First-principles data

Compound  Symmetry  Case  Theory  Remark  Result  measured
GaV(BO3)2  R-3, rhombohedral  -  hybrid DFT (HSE06)  -  calculated min. direct gap 3.60 eV; calculated band gap including spin-orbit coupling 3.54 eV  -
MgGa2SnAs4  I-42m, tetragonal  -  hybrid DFT (HSE06)  -  calculated min. direct gap 1.17 eV  -
Na4CdP2  C2, monoclinic  -  r²SCAN+rVV10  -  calculated min. direct gap 0.97 eV  -
Li2Ag4As2TeS7  Pm, monoclinic  -  DFT (r2SCAN)  -  calculated min. direct gap 0.66 eV  -
CaTa3ON5  Cmcm, orthorhombic  -  hybrid DFT (HSE06)  -  calculated min. direct gap 2.16 eV; calculated band gap including spin-orbit coupling 1.81 eV; density 9.09 g cm⁻³; ΔE vs. competing phases 66 meV/atom  -
Dy2Se3  Pnma, orthorhombic  -  hybrid DFT (HSE06)  4f levels left out  calculated min. direct gap 0.99 eV  -
SrPt4P6  C2/c, monoclinic  -  hybrid DFT (HSE06)  -  calculated min. direct gap 0.96 eV; calculated band gap including spin-orbit coupling 0.84 eV  -
(C2H6)(CH4)(HCl)2(PBrF2)  P-1, triclinic  -  hybrid DFT (HSE06)  -  calculated min. direct gap 6.22 eV  -
RaNiO3  P6_3/mmc, hexagonal  -  hybrid DFT (HSE06)  -  calculated min. direct gap 0.80 eV  -
KNbS2  P6_3/mmc, hexagonal  -  hybrid DFT (HSE06)  -  calculated min. direct gap 1.54 eV  -
Zr3Pt3Sb4  I-43d, cubic  -  hybrid DFT (HSE06)  -  calculated min. direct gap 1.37 eV; calculated band gap including spin-orbit coupling 1.04 eV  -
BiNbO4  P2/c, monoclinic  -  hybrid DFT (HSE06)  -  calculated min. direct gap 3.32 eV; calculated band gap including spin-orbit coupling 3.09 eV  BiNbO4 (phase not stated): band gap = 3.5 eV; BiNbO4 (P-1): optical gap = 3.36 eV (at an unstated temperature, by diffuse reflectance, on a polycrystal)
BaPbV2O7  Pc, monoclinic  -  hybrid DFT (HSE06)  -  calculated min. direct gap 4.48 eV  -
BiCoTe  P2_13, cubic  -  hybrid DFT (HSE06)  -  calculated min. direct gap 0.61 eV  -
CrTi2V2O8  P1  -  r²SCAN+U  -  calculated min. direct gap 0.29 eV  -
Li5Zn2Ni3In5O15  Imm2, orthorhombic  -  hybrid DFT (HSE06)  -  calculated min. direct gap 3.37 eV  -
Hf11Zr7N24  Amm2, orthorhombic  -  hybrid DFT (HSE06)  -  calculated min. direct gap 0.99 eV; density 9.72 g cm⁻³; ΔE vs. competing phases 26 meV/atom  -
Cu2ZnGeTe4  Pc, monoclinic  -  hybrid DFT (HSE06)  -  calculated min. direct gap 0.90 eV  -
SiC  Pnma, orthorhombic  -  hybrid DFT (HSE06)  -  calculated min. direct gap 3.31 eV; density 3.15 g cm⁻³; ΔE vs. competing phases 75 meV/atom  SiC (4H, P63mc): density = 3.211 g/cm³; SiC (cubic, F-43m): smallest direct gap = 6.0 eV (300 K)
half-Heusler TiCoSb  -  -  hybrid DFT (HSE06)  -  calculated min. direct gap 2.39 eV  -
HfTaSbTeO10  Imm2, orthorhombic  without spin polarization  hybrid DFT (HSE06)  -  calculated min. direct gap 2.37 eV; density 6.72 g cm⁻³  -
MgSb2I2  R3m, rhombohedral  -  HSE06+D3  -  calculated min. direct gap 1.97 eV; density 5.31 g cm⁻³; ΔE vs. competing phases 76 meV/atom  -
ZnCoS2  I-42d, tetragonal  -  hybrid DFT (HSE06)  -  calculated min. direct gap 3.31 eV  -
HgCd2ZnSb4  Pc, monoclinic  -  hybrid DFT (HSE06)  -  calculated min. direct gap 0.63 eV; density 7.21 g cm⁻³; ΔE vs. competing phases 26 meV/atom  -
TlGa3Al4I16  P1, triclinic  -  hybrid DFT (HSE06)  -  calculated min. direct gap 3.76 eV  -
Ca2TaN3  Cmc2_1, orthorhombic  -  hybrid DFT (HSE06)  -  calculated min. direct gap 4.16 eV  -
ZrTiO4  C2  -  hybrid DFT (HSE06)  -  calculated min. direct gap 4.56 eV  ZrTiO4 (alloy, Pbcn): band gap = 3.65 eV (diffuse reflectance at room temperature)
LiZrNiIn  F-43m, cubic  -  hybrid DFT (HSE06)  -  calculated min. direct gap 1.37 eV; density 7.21 g cm⁻³  -
Pd3Pt5Se8  Pm, monoclinic  -  hybrid DFT (HSE06)  -  calculated min. direct gap 1.05 eV; calculated band gap including spin-orbit coupling 0.88 eV; density 10.16 g cm⁻³; ΔE vs. competing phases 11 meV/atom  -
CsPrMgCd2S5  P3m1, trigonal  -  hybrid DFT (HSE06)  4f levels left out  calculated min. direct gap 3.04 eV; calculated band gap including spin-orbit coupling 2.96 eV  -
Ti4V2O11  P-1, triclinic  -  r²SCAN+U  -  calculated min. direct gap 1.18 eV  -
BiMgO3  R3  -  r²SCANh  -  calculated min. direct gap 2.24 eV; density 7.49 g cm⁻³; ΔE vs. competing phases 43 meV/atom  -